DFT results

alpha-Sr3(PO4)2 in R-3m / DD-r²SCANH with spin-orbit coupling / theoretical energy band gap 9.56 eV
LuMoBO6 in P21 / HSE06 / theoretical energy band gap 4.21 eV
Mg2Si in Fm-3m / PBE / theoretical energy band gap 0.22 eV; vs experimental value: band gap = 0.77 eV (extrapolated to 0 K)
BaSn2IF5 in Pmma / HSE06 / theoretical energy band gap 3.32 eV
ZrNiP in P63/mmc / r2SCAN / theoretical energy band gap 0.00 eV
SrAg2SnSe4 in Ama2 / HSEsol / theoretical energy band gap 1.40 eV
Mn5CoGa2 in Amm2 / r2SCAN / theoretical energy band gap 0.00 eV
Ca3Ti2Ir2O12 in P1 / r²SCAN+rVV10 / theoretical energy band gap 0.00 eV
KLiMnTe2 in I-4m2 / HSE06 / theoretical energy band gap 2.70 eV
Tb2MgCoO6 in P21/c / r²SCAN+U (remark: 4f levels left out) / theoretical energy band gap 1.75 eV
Cs2MgSiTe4 in I-42m / HSE06 / theoretical energy band gap 2.24 eV
CdF2 in P42/mnm / HSE06 / theoretical energy band gap 4.98 eV; vs experimental value: CdF2 (Fm-3m): band gap = 8.0 eV (approximate value)
Rb3TbI6 in C2 / r²SCAN+rVV10 (remark: 4f levels left out) / theoretical energy band gap 3.99 eV
Na2AgBi in F-43m, without spin polarization / r2SCAN / theoretical energy band gap 0.00 eV
LiBiO2 in P4mm / HSE06 / theoretical energy band gap 2.28 eV
LiAlO2 in P63mc / QSGW / theoretical energy band gap 11.53 eV
K2S2O7 in C2 / HSE06 / theoretical energy band gap 6.94 eV
NiCl2 in R-3m / HSE06 / theoretical energy band gap 4.26 eV; vs experimental value: band gap = 4.7 eV
Ta2VW6As in P4/nmm / r2SCAN / theoretical energy band gap 0.00 eV
NH3I in R-3m / r²SCAN+D4 / theoretical energy band gap 2.17 eV
alpha-RbAlF4 in P4/mbm / an optimally tuned hybrid with spin-orbit coupling / theoretical energy band gap 12.98 eV
HBO2 in Cc / r²SCAN0 / theoretical energy band gap 10.04 eV
Rb2LiAsS4 in I-42m / HSE06 / theoretical energy band gap 3.37 eV
FeAsO4 in Pmn21 / r²SCAN+U / theoretical energy band gap 2.56 eV
CsCl-type NaF / HSE06 / theoretical energy band gap 8.45 eV; vs experimental value: NaF (Fm-3m): band gap = 11.5 eV
CsHfO2F in P4/mmm / HSE06 / theoretical energy band gap 4.27 eV
Cs3Bi in Fm-3m / HSE06 / theoretical energy band gap 0.96 eV; vs experimental value: band gap = 0.55 eV (β)
TlAuTe3 in C2/c / HSE06 / theoretical energy band gap 1.02 eV
λ-LaBO3 / HSE06 / theoretical energy band gap 6.68 eV
2H-MoTe2 / r²SCAN+D4 / theoretical energy band gap 1.16 eV; vs experimental value: band gap = 1.0 eV (2H)
orthorhombic Li2NiO2 / HSE06 / theoretical energy band gap 3.82 eV
FePdF5 in P21/c / HSE06 / theoretical energy band gap 4.03 eV